DFT results

According to GGA-PBEsol, the niobium vanadium carbide NbV5C4 [P4/m, #83] has a ΔEf of -0.34 eV/atom.

According to r²SCAN+D3(BJ), C10H8I2N2Pt [C2/c] (at 4 GPa) has a lowest zone-center optical phonon frequency (negative if imaginary) of 21.63 1/cm.

According to GGA-PBEsol, ordered KTa0.5Nb0.5O3 [Cm, #8] (+2% [001] uniaxial strain) has a static dielectric constant of 74.7. Experimentally, KTa0.5Nb0.5O3 (alloy) has a static permittivity of 290 (at 12.5 GHz, 350 nm film on R-plane sapphire, resonant cavity).

According to GGA-PBEsol, CoPdAuAgSn4 [Cm] has a calculated density of 9.825 g cm⁻³, an average distance from each atom to its closest neighbor of 2.630 angstrom, a lattice parameter a of 12.93 angstrom, a unit cell dimension b of 4.122 angstrom, a lattice parameter c of 7.180 angstrom and a β angle of the conventional unit cell of 123.4 °.

At the PBEsol+DMFT level, intermetallic Mg4Rh2PtAu [R-3m, #166] (-1% isotropic strain within the (0001) plane) shows a largest screened d-shell local moment in the paramagnetic phase of 0.018 μB, a largest instantaneous d-shell magnetic moment of 0.955 μB and a QP mass enhancement of 1.037.

At the HSE06 level, the indium gallium aluminum nitride InGa4AlN6 [P3, #143] (-1.5% [0001] uniaxial strain) shows a calculated band gap of 3.05 eV.

According to SevenNet-0 (machine-learned potential), intermetallic IrPd8 [I4/mmm, #139] has a lowest zone-center optical phonon frequency (negative if imaginary) of 77.76 1/cm.

According to vdW-DF3-opt2, intermetallic Nb10W [C2/m, #12] has a DOS near EF (about ±0.4 eV) of 1.325 states/eV per atom.

According to r²SCAN, Pb2CdSnSe2S2 [Pm, #6] (+1.6% isotropic strain within the (100) plane) has a lattice parameter a of 7.186 angstrom, a unit cell dimension b of 4.251 angstrom, a lattice parameter c of 20.69 angstrom, a calculated density of 6.838 g cm⁻³, an average distance from each atom to its closest neighbor of 2.839 angstrom and a minimum first-shell distance around Pb of 2.893 angstrom.

According to GGA-PBEsol, intermetallic ScPt2Sn [Cmcm, #63] (remark: without LO-TO splitting) has an ω_max(Γ) of 242 1/cm.

At the r²SCAN level, the barium hafnium selenide BaHfSe3 [P63/mmc, #194] shows a calculated density of 6.427 g cm⁻³, an average distance from each atom to its closest neighbor of 2.846 angstrom, a lattice parameter a of 7.201 angstrom, a lattice parameter c of 6.360 angstrom and a Hf-site bond length averaged over the 6 nearest neighbours of 2.657 angstrom.

According to r²SCAN, PtNi3Si4 [Cmc21] (+2.25% shear strain between [100] and [010]) has an average distance from each atom to its closest neighbor of 2.300 angstrom, a minimum first-shell distance around Pt of 2.372 angstrom and a maximum distance from Pt to its first-shell neighbors of 2.817 angstrom.

At the MACE-MPA-0 (machine-learned potential) level, intermetallic IrAgCu2 [P2/m, #10] shows an atomic volume of 14.2 A^3/atom.

According to r²SCAN+D4, Li3N [P6/mmm] (-1% biaxial strain in the (0001) plane) has an energy relative to the unstrained structure of 1.133 meV/atom and a half-trace of the in-plane stress tensor (compression negative) of -1.731 GPa.

At the LDA level, C18H16O4S2 [P21/c, #14] (2 GPa) shows an atomic volume of 8.3 A^3/atom. When C18H16O4S2 (P21/c) at ambient pressure is measured, the volume is 10.39 Å³/atom (293 K, diffraction).

According to HSEsol, C2Cl2FNS [P212121, #19] (+3.6% isotropic strain within the (001) plane) has a calculated band gap of 5.15 eV.